Computed values

Within r2SCAN, Chevrel-phase SmMo₆S₈ is found to have a density of 5.91 g/cc, an energy above the convex hull of competing phases of -42 meV per atom and a N(EF) of 0.38 per eV per atom. Pd₁₃Ga₂ in P1̄ was studied in r2SCAN, where its magnetization M equals 0.0 Bohr magnetons per atom. When Si2ON2 (Cmc21) is measured, the static permittivity is 6.1 (ceramic, sintered with lithium oxide additive). Within HSE06, Si2ON2 in Cmc21 is found to have a static dielectric constant ε0 of 6. As measured, Cu3SbS4 (famatinite, I-42m) has a band gap of 0.74 eV (298 K). Within HSE06, Cu3SbS4 in Pmn21 is found to have a calculated minimum direct energy gap of 0.48 eV and a calculated fundamental gap including spin–orbit effects of 0.48 eV. Within r2SCAN, the (100) surface of La2Cu5Ga3 in Ibam is found to have an E_surf of 1.2 J/m^2. Within RPBE, a (110)-oriented surface of Mn₂VGe in Fm3̄m (remark: on (110), next to Mn and V) is found to have a ΔE‡(N₂* dissociation, RPBE) of 1.27 eV, a RPBE energy barrier for dissociative chemisorption of N₂(g) of 0.21 eV, a DFT-RPBE energy of side-by-side N₂ dissociation products of -0.41 eV and a DFT-RPBE transition state energy for dissociative chemisorption of N₂ of 0.212 eV. Within r2SCAN, Re₂FeGe in I4̄m2 is found to have a site magnetic moment (max.) of 2.58 μB, a saturation magnetic polarisation Js of 0.57 T and an abs(P(EF)) of 30 %. Within r2SCAN+rVV10, Ag2GeTe3 in Imm2 (remark: another defect is cheaper) is found to have an E_form of the lowest-energy stoichiometric antisite pair of 0.91 eV. Within r2SCAN, a (100)-oriented surface of Ga₂₆SbN₂₇ in Fm3̄m is found to have an E_surf of 1.0 J/m^2. The (110) surface of PtSnTe in P213 was studied in r2SCAN, where its E_surf equals 0.9 J/m^2. Sulfur at an interstitial site in akimotoite (MgSiO₃) in R3̄ was studied in r2SCAN, where its single-atom sulfur binding energy in the host equals -7.27 eV, its ΔV on adding one S atom equals 27.1 Å^3 and its S-induced change in net cell magnetic moment (one atom added) equals 0.00 μB. Within RPBE, the (001) surface of Ce2Ni5B4 in C2/m is found to have a H adsorption energy (RPBE) of -0.82 eV. Within r2SCAN, ScIrAl in Pnma is found to have a magnetization M of 0.0 Bohr magnetons per atom. Within r2SCANh, Be₈Cd₇ZnSn₁₆P₃₂ in P4̄ is found to have a calculated band gap of 1.7 eV. Within r2SCAN, Tm₂MgGe₂ in P4/mbm is found to have a formation enthalpy of -0.9 eV/atom. Pt4Zn3Ga in I4/mmm was studied in r2SCAN, where its bulk elastic modulus equals 199 GPa. Within HSE06, CdIn₄Sb₄S in R3m (remark: without spin-orbit coupling) is found to have a calculated band gap of 0.3 eV. L21 Ni₂HfGa was studied in r2SCAN+rVV10, where its rigidity modulus equals 41 GPa and its Young's modulus equals 114 GPa. Within r2SCAN+rVV10, the (110) surface of RhTe7Se32 in P1 (remark: perhaps lowered by a distortion) is found to have an E_surf of 0.2 J/m^2. Within r2SCAN, a (112̄0)-oriented surface of Ca₃Pt₂ in R3̄ is found to have an E_surf of 0.8 J/m^2. Within r2SCAN+rVV10, BaZnO₂ in Cmcm is found to have a density of 6.38 g/cc, an energy above the convex hull of competing phases of -11 meV per atom and a cohesive energy per atom of 4.72 eV/atom. In experiments on Cs2AgSbCl6 (Fm-3m), the volume is 30.32 Å³/atom (213 K, diffraction). Within r2SCAN+rVV10, Cs₂AgSbCl₆ double perovskite in Fm3̄m is found to have a volume per atom of 30 A^3/atom. A (001)-oriented surface of NiPdAl₂ in P4/mmm (spin-restricted) was studied in r2SCAN, where its work function Φ equals 4.5 eV. Ta4N5 in I4/m was studied in r2SCAN, where its density equals 13.12 g/cc, its energy above the convex hull of competing phases equals 50 meV per atom, its cohesive energy per atom equals 7.43 eV/atom and its N(EF) equals 0.16 per eV per atom.